Calculations on Sr2AlVO6 (#225) with HSE yield a computed minimum direct energy gap of 2.69 eV and a computed E_gap with SO coupling of 2.58 eV.

Calculations on Cu2Mg2Hg3CdGa2Te10 (C2) with HSE yield a computed minimum direct energy gap of 1.11 eV.

Calculations on AcP (P63/mmc) with r²SCAN yield a computed minimum direct energy gap of 0.69 eV.

With r²SCAN, we obtain for YTaIr2Sb2 (#31) a computed minimum direct energy gap of 1.38 eV.

With HSE, we obtain for Li2TiSe3 (#12) a computed minimum direct energy gap of 1.28 eV.

Calculations on AcNbO4 (#88) with HSE yield a computed minimum direct energy gap of 6.07 eV.

With HSE06+D3, we obtain for BHSe (#186) a computed minimum direct energy gap of 5.11 eV, a computed E_gap with SO coupling of 4.00 eV, a ρ_calc of 3.65 g/cm³ and an energy relative to competing phases of -15 meV per atom.

Calculations on Ag2Be5S6 (#115) with HSE yield a computed minimum direct energy gap of 2.50 eV and a ρ_calc of 3.85 g/cm³.

With HSE, we obtain for La3ScO6 (#148) a computed minimum direct energy gap of 5.63 eV, a ρ_calc of 5.64 g/cm³ and an energy relative to competing phases of 32 meV per atom.

Calculations on Cs2PbSnBi2 (#62) with HSE yield a computed minimum direct energy gap of 1.17 eV and a computed E_gap with SO coupling of 1.12 eV.

Calculations on CdBeSi2N4 (Pmn21) with HSE yield a computed minimum direct energy gap of 4.19 eV and a computed E_gap with SO coupling of 4.16 eV.

With HSE06+D3, we obtain for AuGaTe2 (#122) a computed minimum direct energy gap of 0.46 eV, a computed E_gap with SO coupling of 0.26 eV, a ρ_calc of 7.58 g/cm³ and an energy relative to competing phases of 19 meV per atom.

Calculations on Ba5Ni6O12 (#1) with r2SCAN+U yield a computed minimum direct energy gap of 0.59 eV.

With HSE06+D3, we obtain for KGaSe2 (#119) a computed minimum direct energy gap of 2.36 eV, a computed E_gap with SO coupling of 2.10 eV, a ρ_calc of 4.44 g/cm³ and an energy relative to competing phases of 51 meV per atom.

With r²SCAN, we obtain for antimony trichloride (#167) a computed minimum direct energy gap of 1.41 eV.

With HSE, we obtain for Cu2CdGeTe3S (#8) a computed minimum direct energy gap of 0.83 eV and a computed E_gap with SO coupling of 0.63 eV.

With HSE, we obtain for ordered LiBeAs0.5P0.5 (#129) a computed minimum direct energy gap of 1.57 eV.

With HSE, we obtain for CuNOF4 (#12) a computed minimum direct energy gap of 3.59 eV.

With HSE, we obtain for alumina (#8) a computed minimum direct energy gap of 5.63 eV, a ρ_calc of 3.41 g/cm³ and an energy relative to competing phases of 32 meV per atom. When Al2O3 (R-3c) is measured, the density is 3950 kg/m³ (fiber FP). When Al2O3 (α, R-3c) is measured, the band gap is 8.7 eV (single crystal).

With r2SCAN+U, we obtain for FeSbO3 (#8) a computed minimum direct energy gap of 2.59 eV.

With r2SCAN+rVV10, we obtain for TiSnO3 (R-3c) a computed minimum direct energy gap of 0.88 eV.

With r2SCAN+rVV10, we obtain for BaCu2SnTe2Se2 (P3121) (no spin) a computed minimum direct energy gap of 0.52 eV.

Calculations on ordered In0.25Ga0.75Se (#62) with HSE yield a computed minimum direct energy gap of 1.90 eV.

Calculations on RbAsCl6 (#216) with HSE yield a computed minimum direct energy gap of 1.85 eV.

With HSE, we obtain for Ba3Be4Si4B4O21 (#31) a computed minimum direct energy gap of 7.82 eV.

Calculations on CaTa4O11 (#182) with HSE yield a computed minimum direct energy gap of 5.22 eV. As measured, it has a band gap of 4.4 eV (powder).

With HSE, we obtain for Hg3GeTe5 (#20) a computed minimum direct energy gap of 0.89 eV.

Calculations on GdCr2SbO6 (#7) with HSE yield a computed minimum direct energy gap of 3.53 eV and a computed E_gap with SO coupling of 3.35 eV.

Calculations on AlGeAs (Imm2) with HSE yield a computed minimum direct energy gap of 1.99 eV and a computed E_gap with SO coupling of 1.25 eV.

With HSE, we obtain for K2Sn2S3 (#199) a computed minimum direct energy gap of 1.61 eV.

With HSE, we obtain for Si3As4O12 (#1) a computed minimum direct energy gap of 5.09 eV and a computed E_gap with SO coupling of 4.99 eV.

With HSE, we obtain for vanadium pentoxide (#40) a computed minimum direct energy gap of 2.65 eV, a ρ_calc of 2.39 g/cm³ and an energy relative to competing phases of -38 meV per atom. Measurements on V2O5 (Pmmn) find a smallest direct gap of 2.3 eV (powder, diffuse reflectance) and a density of 3.36 g/cm³ (293 K).